Simulation summary

DFT-LDA run on L12 ZrRh₃, under biaxial strain of +3.6% in the (111) plane finished: V/N = 15.3 Å3/atom; vs experiment: unstrained ZrRh3 (Pm-3m): volume = 15.14 Å³/atom (diffraction)
r2SCAN meta-GGA run on HgSbOSe in C2, monoclinic (remark: doubtful: this method may have relaxed the cell to another structure than the given one) finished: V/N = 23.3 Å3/atom
PBEsol+D3 run on Cs2AuH5 in I4mm finished: harmonic mean of the directional hole effective masses = 1.084 m₀, shear modulus (VRH average) = 5.27 GPa, E_VRH = 14.02 GPa, elastic stiffness coefficient c11 = 19.72 GPa, elastic stiffness coefficient c12 = 10.78 GPa
HSE06 hybrid DFT run on BaSr in Pm-3m finished: V/N = 62.1 Å3/atom